{"compound": "HoIr", "space_group": "Pm-3m", "method": "HSEsol", "volume [Å³ per atom]": 19, "observed": "volume 19.36 Å³/atom (diffraction)"}
{"compound": "CsYTe3O8", "space_group": "R-3, rhombohedral", "method": "HSE06+D3", "volume [Å³ per atom]": 17, "observed": "volume 17.48 Å³/atom (298 K, diffraction)"}
{"compound": "perovskite GdScO3", "method": "PBE", "remark": "of the electrons alone, at long wavelengths", "refractive index": 2.23, "birefringence": 0.0617, "observed": "GdScO3 (Pnma): refractive index 2.17 (film, ellipsometry at 400 nm)"}
{"compound": "HoCoO3", "space_group": "Pnma, orthorhombic", "method": "LDA", "lattice constant a [Å]": 5.383, "lattice constant b [Å]": 7.197, "lattice constant c [Å]": 4.976, "observed": "a = 5.416, b = 7.375, c = 5.144 Å (diffraction, on the paper's own axes)"}
{"compound": "GdPt2", "space_group": "Fd-3m, cubic", "method": "r2SCAN+D4", "formation energy [eV per atom]": -1.1, "observed": "formation enthalpy -299.9 kJ/mol (powder, direct synthesis calorimetry)"}
{"compound": "zinc-blende SiC", "method": "PET-MAD, Reuss's bound at 300 K, on a structure that the potential relaxed and DFT didn't", "bulk modulus [GPa]": 199, "observed": "bulk modulus 224 GPa (β (cubic))"}
{"compound": "UO2", "space_group": "Fm-3m", "method": "PBEsol", "spin moment of U [μB]": 1.62, "observed": "ordered moment 1.74 μB (fluorite, for U)"}
{"compound": "CaCu5-type LaNi5", "space_group": "P6/mmm", "method": "PBE+D3", "magnetic moment [μB per atom]": 0.2}
{"compound": "layered LiVO2", "space_group": "R-3m", "method": "r2SCAN0", "Debye temperature [K]": 723}
{"compound": "NaCl-type SnTe", "method": "vdW-DF2", "bulk modulus [GPa]": 32, "observed": "bulk modulus 43.5 GPa (cubic, 300 K)"}
{"compound": "zircon-type EuVO4", "method": "r2SCAN", "lattice constant a [Å]": 7.250, "observed": "a = 7.237, c = 6.367 Å (zircon)"}
{"compound": "orthorhombic OsB2", "space_group": "Pmmn, orthorhombic", "method": "HSEsol", "formation energy [eV per atom]": -0.3}
{"compound": "CuFeS2", "space_group": "I-42d, tetragonal", "method": "rev-vdW-DF2", "formation energy [eV per atom]": -0.4, "observed": "formation enthalpy -45.5 kcal/mol (298 K)"}
{"compound": "Zn3In2S6", "space_group": "P3m1, trigonal", "system": "using the r2SCAN-rVV10 relaxed structure", "method": "LAK", "calculated least direct gap [eV]": 0.48, "observed": "band gap 2.8 eV (optical absorption)"}
{"compound": "MnGeO3", "space_group": "Pbca", "method": "BEEF-vdW", "volume [Å³ per atom]": 13, "observed": "volume 12.07 Å³/atom (diffraction)"}
{"compound": "MnP-type IrSi", "method": "BEEF-vdW, with its ensemble's spread", "formation energy [eV per atom]": -0.7, "observed": "formation enthalpy -128.8 kJ/mol (powder, high-temperature direct synthesis calorimetry)"}
{"compound": "rock-salt KBr", "method": "revPBE", "bulk modulus [GPa]": 11, "observed": "bulk modulus 15.02 GPa (cubic)"}
{"compound": "Pb3Bi(PO4)3", "space_group": "Cc, monoclinic", "method": "revPBE", "formation energy [eV per atom]": -1.8}
{"compound": "defect stannite HgIn2Te4", "method": "AM05", "lattice constant a [Å]": 6.225, "lattice constant c [Å]": 12.720, "observed": "a = 6.186, c = 12.37 Å (defect stannite)"}
{"compound": "NaYTe4O10", "space_group": "P4_2/nbc, tetragonal", "method": "revPBE", "lattice constant a [Å]": 9.269, "lattice constant c [Å]": 13.776, "observed": "a = 8.934, c = 13.485 Å (298 K, diffraction)"}
{"compound": "trirutile NiTa2O6", "method": "r2SCAN+D3", "calculated least direct gap [eV]": 2.77}
{"compound": "post-perovskite CaIrO3", "method": "B3LYP", "calculated band gap [eV]": 1.6, "observed": "band gap 0.34 eV (post-perovskite, resistivity)"}
{"compound": "hexagonal P4O10", "space_group": "R3c, rhombohedral", "method": "rVV10", "formation energy [eV per atom]": -1.9, "observed": "formation enthalpy -713.2 kcal/mol (hexagonal (H form), 298 K)"}
{"compound": "NaBa2Cu3S5", "space_group": "C2/m", "method": "PBEsol", "volume [Å³ per atom]": 20, "observed": "volume 21.12 Å³/atom (150 K, diffraction)"}